Calculated properties

Calculations on monoclinic NbW₂S₅Te (Cm) (-1% biaxial strain in the (010) plane) with r2SCAN+D3(BJ) yield a maximum first-shell W–neighbour separation r_max of 2.709 Å and an εzz (z normal to the (010) plane) of 0.295 %. With LDA, we obtain for monoclinic Mg₂PbZnSe₄ (Pm) (remark: doubtful) a hole effective mass (harmonic mean over directions) of 0.409 m₀. With PBEsol, we obtain for tetragonal Sc₂ZrPd (P4/mmm) (-1% biaxial strain in the (001) plane) a cell volume per atom of 19.8 A^3/atom. Calculations on monoclinic Pb₄SSeTe₂ (C2/m) with AM05 yield a ΔEf of -0.50 eV atom⁻¹. Calculations on tetragonal Fe₆PtPdIr₂ (P4mm) with HSE06 (remark: not the ground state; doubtful: it relaxed to a cell whose proportions differ from the given one's by over 8%) yield a calculated energy gap of 0.00 eV. With SevenNet-l3i5 (machine-learned potential), we obtain for monoclinic BaHfS₄ (C2/c) a bulk modulus K of 25 GPa. Calculations on orthorhombic La₂YBiTe₂ (Imm2) (+2.4% uniaxial strain along [001]) with TM yield a N(E) within ~0.2 eV of EF of 0.561 states/eV per atom. Calculations on tetragonal MgZrHg (P4/nmm) with PET-MAD-S 1.6 (machine-learned potential) (remark: doubtful: it relaxed to a cell whose proportions differ from the given one's by over 8%) yield a ΔEf of -0.17 eV atom⁻¹. Calculations on trigonal Sn₂WMoSe₈ (P3m1) with r2SCAN+rVV10 yield a cell volume per atom of 23.1 A^3/atom. With HSE06, we obtain for orthorhombic Cs₂UO₄ (Cmmm) a calculated min. direct gap of 4.026 eV. Calculations on CdZr3N (Cmcm) with HSE06 yield a ΔEf of -0.89 eV atom⁻¹. Calculations on cubic ScSi₂ (Fm3̄m) with LDA yield a cell volume per atom of 18.9 A^3/atom. Experiment gives ScSi2 (P6/mmm) a volume of 14.97 Å³/atom (diffraction). With PBEsol, we obtain for orthorhombic Zr₃Ga₄ (Immm) a ΔEf of -0.64 eV atom⁻¹. Calculations on monoclinic Os₂Ir (C2/m) with PBEsol yield a ΔEf of 0.06 eV atom⁻¹. With r2SCAN+D3(BJ), we obtain for 1T-NbS₂ (at 1.5 GPa) a lattice constant a of 3.350 Å, a c-axis lattice parameter of 5.758 Å, a D_calc of 4.658 g/cc, a ⟨dNN⟩ of 2.466 Å, a shortest bond length from S to its first coordination sphere of 2.466 Å and a maximum first-shell S–neighbour separation r_max of 2.466 Å. When NbS2 (P-3m1) is measured, a = 3.42, c = 5.938 Å (film, 293 K, synchrotron powder XRD). When NbS2 (rhombohedral, R3m) at ambient pressure is measured, the density is 4.4 g/cm³ (298 K). With r2SCAN, we obtain for monoclinic Ta₂Co₇ (C2/m) a magnetization M of 1.02 μ_B/atom. Calculations on tetragonal Zn₈Pb (I4/mmm) with SevenNet-l3i5 (machine-learned potential) (remark: without LO-TO splitting) yield a highest Γ-point phonon frequency of 148 cm-1. Calculations on trigonal Ga₃Al₅N₇P (P3m1) with PBEsol yield a cell volume per atom of 11.7 A^3/atom. With r2SCAN, we obtain for orthorhombic La₂Cu₂AlGa₅ (Amm2) a cell volume per atom of 19.2 A^3/atom. Calculations on ZnSe (I-43m) with evGW0@r2SCAN yield a calculated min. direct gap of 3.257 eV and a median energy of optical transitions of 6.966 eV. As measured, ZnSe (zincblende, F-43m) has a band gap of 2.82 eV (0 K). With rev-vdW-DF2, we obtain for cubic Pt₃Si (Pm3̄m) a bulk modulus K of 240 GPa. With r2SCAN, we obtain for monoclinic MgCdZn₄S₆ (Cm) a ΔEf of -1.06 eV atom⁻¹. With r2SCAN, we obtain for tetragonal Ag₈Pb (I4/mmm) a ΔEf of 0.04 eV atom⁻¹. With HSE06+D3, we obtain for triclinic C₂₀H₁₆ (P1̄) (at 3 GPa) (remark: doubtful) an electron band mass of 3.16 m₀. With r2SCAN, we obtain for tetragonal Ag₆PNbS₈ (P4̄m2) a ΔEf of -0.36 eV atom⁻¹. With r2SCAN, we obtain for rhombohedral NaHoO₂ (R3̄m) a magnetization M of 1.00 μ_B/atom. Calculations on tetragonal ZrNbMn₂ (P4/mmm) with r2SCAN (remark: doubtful) yield an average Fermi velocity of 4.058 10⁵ m/s. Calculations on Cd2Pb (Fm-3m) (on the lattice of Mg2Pb) with r2SCAN (remark: without LO-TO splitting) yield a highest Γ-point phonon frequency of 110 cm-1. Calculations on CaNiO2 (P4/mmm) (at 8 GPa) with r2SCAN yield a lattice constant a of 3.712 Å, a c-axis lattice parameter of 3.118 Å, a D_calc of 5.055 g/cc, a ⟨dNN⟩ of 1.998 Å, a shortest bond length from Ca to its first coordination sphere of 2.424 Å and a maximum first-shell Ca–neighbour separation r_max of 2.424 Å. With PBEsol, we obtain for hexagonal Ti₃VAl₂N₂ (P6̄m2) a N(E) within ~0.4 eV of EF of 0.498 states/eV per atom and a ΔE relative to the P3m1 configuration of 0.178 meV atom⁻¹. With HSE06, we obtain for 4H-SiC an electron band mass of 0.34 m₀. Experimentally, SiC (P63mc) has an electron mass of 0.4 m_e (4H, per valley with 3 valleys, used for Richardson constant on (0001)). With HISS, we obtain for SrAg4Zn (P-6m2) (+2% biaxial strain in the (0001) plane) (remark: doubtful) a N(E) within ~0.2 eV of EF of 0.381 states/eV per atom.